DFT results

Calculations on YbO (Fm-3m) with HSE06 yield a theoretical band gap of 0.63 eV. Experiment gives YbO (Fm-3m) a band gap of 0.25 eV (film, optical absorption).
Calculations on Zn2TiGeN4 (I-4) with HSE06 yield a net moment of 0.00 μB per atom.
With HSEsol, we obtain for ZrIrSb (F-43m) a theoretical band gap of 2.10 eV. In the lab, it shows an optical gap of 1.9 eV (diffuse reflectance).
Calculations on delafossite CuFeO2 with r2SCAN+U yield a theoretical least direct gap of 1.53 eV.
With r2SCAN+U, we obtain for PtVO4 (Cmmm, no. 65) (temperature: 300) a share of the heat-carrying phonons' scattering that is by four-phonon collisions at 300 K by the Boltzmann equation in r2SCAN+U of 3.9 % and a free path beyond which half of the heat is carried at 300 K by the Boltzmann equation in r2SCAN+U of 97.4 nm.
With PBEsol, we obtain for CuAl3 (P4/mmm, no. 123) a net moment of 0.00 μB per atom.
Calculations on ScMo2S4Cl3 (P312, no. 149) with r2SCAN+rVV10 yield a bulk modulus of 35 GPa.
With r2SCAN, we obtain for Li4Zn3Al (P-4m2) a net moment of 0.00 μB per atom.
With r2SCAN, we obtain for the (201) surface of GdMnNi2Cu2 (Cmmm) a surface energy of 1.69 J/m².
With r2SCAN+U, we obtain for NiSn(BO3)2 (R-3, no. 148) (temperature: 300) (remark: without scattering by spins) a lattice thermal conductivity in its best direction at 300 K by the Boltzmann equation in r2SCAN+U of 18.27 W/(m K), a mean lattice thermal conductivity with one isotope of each element at 300 K by the Boltzmann equation in r2SCAN+U of 17.78 W/(m K), a lattice thermal conductivity along a at 300 K by the Boltzmann equation in r2SCAN+U of 18.27 W/(m K), a lattice thermal conductivity along b at 300 K by the Boltzmann equation in r2SCAN+U of 18.27 W/(m K) and a lattice thermal conductivity along c at 300 K by the Boltzmann equation in r2SCAN+U of 14.62 W/(m K).
Calculations on Lu3Ga5O12 garnet with BSE on r2SCAN yield a linear dichroism of the O K edge of 0.00 Mb and a depth of the O K edge's first peak under the conduction band by the Bethe-Salpeter equation of -0.9 eV.
Calculations on HfNb3C4 (P-3m1, no. 164) with PBEsol yield a net moment of 0.00 μB per atom.
With HSE06, we obtain for Au3SbS3 (R3c, no. 161) a theoretical band gap of 2.01 eV.
With Boltzmann equation in PET-MAD, on a structure that the potential relaxed and DFT didn't, we obtain for HfOSe (P213, no. 198) (temperature: 300) a mean lattice thermal conductivity at 300 K by the Boltzmann equation in a learned potential of 7.13 W/(m K), a lattice thermal conductivity in its best direction at 300 K by the Boltzmann equation in a learned potential of 7.13 W/(m K), a lattice thermal conductivity in its worst direction at 300 K by the Boltzmann equation in a learned potential of 7.13 W/(m K), a ratio of the best direction's lattice thermal conductivity to the worst's at 300 K by the Boltzmann equation in a learned potential of 1.00, a mean lattice thermal conductivity with one isotope of each element at 300 K by the Boltzmann equation in a learned potential of 7.29 W/(m K) and a mean width of the phonons, as a share of their frequency, at 300 K by the Boltzmann equation in a learned potential of 0.69 %.
With r2SCAN+D4, we obtain for ScTe2 (P-3m1, no. 164) a density of 5.45 g/cm³, an energy above competing phases of 163 meV/atom and a states at Fermi level of 0.60 per eV per atom.
With PBEsol, we obtain for Pd2AuCd (P4/mmm, no. 123) a resistivity at 300 K of a square wire 8 nm wide, with spin-orbit coupling of 17.0 μΩ cm.
Calculations on a NdMgSb2(110) slab (Pbcm, no. 57) with r2SCAN+rVV10 yield a surface energy of 0.84 J/m².
With Meep, on r2SCAN+rVV10 with the gap of HSE06, we obtain for SrIn2As2 (P63/mmc) a wire-grid extinction ratio at 193 nm of 13.4 dB and a wire-grid transmittance at 193 nm of 30 %.
Calculations on SrPbLa2Ga2O8 (P21, no. 4) (temperature: 300) with HSE06 yield a lattice thermal conductivity in HSE06 at 300 K in the best direction of 1.16 W/(m K), a mean lattice thermal conductivity with one isotope of each element at 300 K by the Boltzmann equation in HSE06 of 1.13 W/(m K), a share of the heat-carrying phonons' scattering that is by four-phonon collisions at 300 K by the Boltzmann equation in HSE06 of 12.9 %, a free path beyond which half of the heat is carried at 300 K by the Boltzmann equation in HSE06 of 15.5 nm, a lattice thermal conductivity along a at 300 K by the Boltzmann equation in HSE06 of 1.11 W/(m K) and a lattice thermal conductivity along b at 300 K by the Boltzmann equation in HSE06 of 1.13 W/(m K).
With r2SCAN+rVV10, we obtain for Bi2Nb3Te5 (I-43m, no. 217) a density of 8.98 g/cm³, an energy above competing phases of 23 meV/atom and a cohesive energy of 4.21 eV/atom.
With r2SCANh, we obtain for Ga4GeTe4 (I-4) a volume of 29.2 Å³ per atom.
Calculations on MgAs2Cl2 (R-3m, no. 166) with HSE06 yield a complexity factor of the electrons in HSE06 of 20.6, an electron mass in HSE06, in the lightest direction of 0.24 mₑ, an electron mass in HSE06, in the heaviest direction of 6.96 mₑ, a least vertical distance from the electrons' band to the next, near its edge, in HSE06 of 1.44 eV, an assured complexity factor of the electrons in HSE06 of 20.6 and an assured density-of-states mass of the electrons in HSE06 of 2.62 mₑ.
Calculations on CdGa2SiP4 (I-4, no. 82) (temperature: 300) with r2SCAN yield a lattice thermal conductivity along c at 300 K by the Boltzmann equation in r2SCAN of 17.80 W/(m K).
With r2SCAN, we obtain for Ga6Ge4O15 (P3, no. 143) a density of 5.20 g/cm³, an energy above competing phases of 63 meV/atom and a cohesive energy of 4.85 eV/atom.
Calculations on K3SrTe (P4/nmm, no. 129) with r2SCAN yield a reflectance at 58.4 nm by TDDFT of 0.50 %, a reflectance at 30.4 nm by TDDFT of 0.17 %, a depth of absorption at 58.4 nm by TDDFT of 38.5 nm and a depth of absorption at 30.4 nm by TDDFT of 81.2 nm.
Calculations on TiPdPb (Pnma) with PBEsol yield a bulk modulus of 118 GPa.
Calculations on KFePtO4 (Pmc21, no. 26) with r2SCAN+U yield a net moment of 0.00 μB per atom.
With Ziman's formula (on r2SCAN's electron-phonon coupling, with PBEsol's spin-orbit correction), we obtain for MgHfH4 (R-3m, no. 166) (spin-orbit: if heavy) a rise of the phonon-limited resistivity with temperature at 300 K in r2SCAN, with any correction for spin-orbit coupling of 0.426 % per K.
Calculations on Ga4Al5BiSb6As2 (P1, no. 1) with r2SCANh yield a net moment of 0.00 μB per atom.
With strained cells' levels (r2SCAN, without spin-orbit coupling), we obtain for Cd2ZnSe3 (Imm2, no. 44) a holes' deformation potential of 1.9 eV.
Calculations on HfOS (R3m, no. 160) with r2SCAN+rVV10 yield an energy of formation of -2.71 eV per atom.
Calculations on RaNbO3 (P63/mmc, no. 194) with r2SCAN yield a density of 8.06 g/cm³, an energy above competing phases of 39 meV/atom and a cohesive energy of 6.26 eV/atom.